According to DFT-PBE, Al₂Ga₄P₅As (Cm, #8) ((001) in-plane biaxial strain of -1%) has a theoretical smallest direct gap of 1.390 eV.
According to DFT-PBEsol, AlSb (Cm) (started as P1) has a volume of 23.0 Å³ per atom. Measurements on AlSb (F-43m) find a volume of 28.86 Å³/atom (diffraction).
At the DFT-PBEsol level, Ag₃LiO₂ (Ibam, #72) ((001) in-plane biaxial strain of +2.25%) shows a volume of 14.0 Å³ per atom. When unstrained Ag3LiO2 (Ibam) is measured, the volume is 14.10 Å³/atom (diffraction).
At the DFT-PBEsol level, hexagonal-diamond germanium (+0.5% axial strain in the [112̄0] direction) (remark: without LO-TO splitting) shows a highest zone-center phonon of 288 cm⁻¹. In experiments on unstrained Ge (4-layer polytype, P63/mmc), the highest zone-centre phonon is 299 cm⁻¹ (powder, Raman).
According to DFT-PBEsol, K₂NiF₆ (potassium hexafluoronickelate(IV)) (Fm3̄m, #225) has a formation energy of -2.37 eV per atom. Experiment gives K2NiF6 (Fm-3m) a formation enthalpy of -1963 kJ/mol (at 298 K, by solution calorimetry).
At the GW (G0W0 from PBE) level, ZrHfSiO₆ (P3m1, #156) shows a theoretical smallest direct gap of 3.738 eV.
According to PW91, ordered Ga₀.₅Al₀.₅N (R3m, #160) has a volume of 11.4 Å³ per atom.
According to MACE-MPA-0 (machine-learned potential), Ga₂In₂P₃Sb (Amm2, #38) has a shear modulus (Hill average) of 27.71 GPa, a Young's modulus (Hill average) of 72.37 GPa, a Poisson's ratio (Hill average) of 0.306, a Vickers hardness (empirical estimate) of 4.184 GPa, a longitudinal speed of sound in a polycrystal of 4.592 km/s and a transverse speed of sound in a polycrystal of 2.428 km/s.
At the DFT-r2SCAN level, Sc₂GeTiO₇ (Cm, #8) shows a formation energy of -3.20 eV per atom.
At the DFT-PBEsol level, a sheet of MoTe2 shows a hole mass (harmonic mean over directions) of 0.697 m_e and a mean in-plane Young's modulus of the sheet of 88.18 N/m.
At the DFT-PBE level, Ba2AgSb (Fm-3m) (+3.38% shear strain between [110] and [001]) shows a lowest optical phonon at the zone centre (negative if imaginary) of 50.11 cm⁻¹.
According to optB88-vdW, AuCoRb₄C₄ (P3̄m1, #164) has a magnetic moment of 0.03 μB per atom.
At the DFT-r2SCAN level, Zr2MoN3 (P-3m1) shows a density of states within about 0.2 eV of the Fermi level of 0.497 states/eV per atom.
At the PBE+D3(BJ) level, 4Hb-tantalum diselenide ((0001) in-plane biaxial strain of -1.2%) shows a density of states within about 0.4 eV of the Fermi level of 0.518 states/eV per atom, an energy relative to the unstrained cell of 3.620 meV/atom and a mean in-plane stress, positive in tension of -2.314 GPa.
At the DFT (LDA) level, TaTiSi₄ (Amm2, #38) shows a density of states within about 0.2 eV of the Fermi level of 0.416 states/eV per atom.
According to DFT-r2SCAN, VWO₄ (Cmmm, #65) (+1% axial strain in the [010] direction) has a density of states within about 0.2 eV of the Fermi level of 0.273 states/eV per atom, a spin polarisation near the Fermi level of 74.44 % and a largest spin moment on one atom of 1.767 μB.
According to DFT-r2SCAN, Tl2FeF5 (C2/c) has a largest spin moment on one atom of 4.260 μB.
According to DFT-PBE, Co₂CaO₄ (Pmmn, #59) (remark: doubtful) has an electron effective mass of 1.17 electron masses.
At the DFT-PBE level, a sheet of PbSe shows a theoretical smallest direct gap of 1.258 eV.
According to DFT-PBEsol, SiO₂ (silica) (Fd3̄m, #227) has a theoretical band gap of 5.48 eV. Experiment gives SiO2 (quartz, P3121) a band gap of 9.0 eV (approximate).
At the LDA+U level, Hf3ZrO8 (P1) (on the lattice of ZrTi3O8) shows a hole mass (harmonic mean over directions) of 1.797 m_e.
At the DFT-PBEsol level, face-centered cubic ruthenium shows a density of states at the Fermi level of 1.052 states/eV per atom and a mean Fermi velocity of 6.903 10⁵ m/s.
At the BLYP level, cubic perovskite barium zirconate shows a shear modulus (Hill average) of 87.41 GPa, a Young's modulus (Hill average) of 217.4 GPa, an elastic constant C11 of 269.3 GPa, an elastic constant C12 of 77.28 GPa and an elastic constant C44 of 82.12 GPa. Experimentally, BaZrO3 (Pm-3m) has a shear modulus of 103 GPa (cubic perovskite) and a Young's modulus of 243 GPa.
According to PET-OMat-S (machine-learned potential), SnGe₂Si₃N₈ (Pm, #6) has a lowest optical phonon at the zone centre (negative if imaginary) of 96.43 cm⁻¹.